According to rMS-RPBEl, rhombohedral LaCuZn2 (#160) has a density of states within about 0.2 eV of the Fermi level of 0.745 states/eV per atom and a mean Fermi velocity of 3.960 10⁵ m/s.
According to DFT (r2SCAN), rhombohedral Ir4Ni (#166) has a density of 20.25 g/cm³, a mean distance to the nearest neighbour of 2.621 Å, a lattice constant a of 2.699 Å, a lattice constant c of 32.28 Å and a mean distance from the Ni site to its 12 nearest neighbours of 2.634 Å.
At the r2SCAN+rVV10 level, r-BN (R3m) (remark: doubtful) shows a lattice thermal conductivity along the c axis at 300 K of 7.909 W/(m K). When BN (hexagonal (α-BN), P63/mmc) is measured, the thermal conductivity is 2.9 W/(m K) (along c).
At the SevenNet-l3i5 (machine-learned potential) level, BaV2F6 (P-31m) (remark: not the ground state) shows a volume of 17.3 Å³ per atom.
According to DFT-PBEsol, rhombohedral Rb2K2BeP2 (#166) has an elastic Debye temperature of 185.2 K.
According to optPBE-vdW, orthorhombic In2Ga3N2As3 (#44) has a formation energy of -0.05 eV per atom.
According to DFT-PBEsol, cubic VGaF3 (#221) has a calculated band gap of 0.00 eV.
At the DFT (r2SCAN) level, CdSe (I4/m) shows a volume of 34.3 Å³ per atom. When CdSe (P63mc) is measured, the volume is 28.05 Å³/atom (diffraction).
At the DFT (r2SCAN) level, RuPt (Pmma) shows a volume of 14.4 Å³ per atom.
According to hybrid DFT (HSE06), gahnite (ZnAl2O4) has a calculated band gap of 5.99 eV.
At the PET-OMat-S (machine-learned potential) level, tetragonal TiMo7 (#123) (biaxial ε_∥ = -1%, (001) plane) shows a volume of 15.6 Å³ per atom.
According to DFT (LDA), tetragonal WRh (#123) (remark: without LO-TO splitting) has a highest zone-center phonon of 192 cm⁻¹.
According to PET-OMAD-S (machine-learned potential), monoclinic Ba2In2O5 (#12) (remark: without LO-TO splitting) has a highest zone-center phonon of 566 cm⁻¹.
According to DFT (r2SCAN), tetragonal BaAuIn3 (#107) (+2% biaxial strain parallel to (110), zero out-of-plane strain) has a lowest optical phonon at the zone centre (negative if imaginary) of 42.36 cm⁻¹.
According to DFT-PBEsol, Ga4Bi3Sb (P-43m) has a density of states within about 0.4 eV of the Fermi level of 0.097 states/eV per atom, a shear modulus (Hill average) of 22.86 GPa, a Young's modulus (Hill average) of 58.49 GPa, a highest zone-centre vibration of the computed cell of 195.2 cm⁻¹, an energy of mixing from GaSb and GaBi in the F-43m structure of 5.239 meV/atom and a Poisson's ratio (Hill average) of 0.279.
At the r2SCAN+rVV10 level, NiZrO3 (R-3) (+1.5% biaxial strain in the (10-10) plane, other dimensions held) shows a largest spin moment on one atom of 1.693 μB, an energy relative to the unstrained cell of 5.876 meV/atom and a mean in-plane stress, positive in tension of 5.398 GPa.
According to DFT (r2SCAN), orthorhombic KNa2ZnH5 (#71) (-1.5% biaxial strain parallel to (001), zero out-of-plane strain) has a calculated smallest direct gap of 2.308 eV.
According to DFT-PBEsol, monoclinic Sn2SeS (#12) has a formation energy of -0.45 eV per atom.
At the DFT (LDA) level, orthorhombic Ca2SnSe2S (#44) (+2.25% biaxial strain parallel to (001), zero out-of-plane strain) shows a calculated smallest direct gap of 1.418 eV.
According to hybrid DFT (HSE06), monoclinic CuAgCdGeS2Te2 (#5) (remark: doubtful) has a hole mass (harmonic mean over directions) of 0.476 m_e.
At the DFT (r2SCAN) level, trigonal In3N2P (#156) (under uniaxial strain of +2% in the [11-20] direction) shows a volume of 18.7 Å³ per atom.
At the DFT (r2SCAN) level, trigonal LaCoPoO6 (#149) (biaxial ε_∥ = +3%, (0001) plane) shows an energy relative to the unstrained cell of 19.49 meV/atom and a mean in-plane stress, positive in tension of 7.512 GPa.
According to DFT (LDA), tetragonal HfPd6Zn (#123) has a density of states within about 0.2 eV of the Fermi level of 0.776 states/eV per atom.
According to PBEsol+D3(BJ), monoclinic Cs2RbKCl4 (#10) has an electron effective mass of 0.41 electron masses.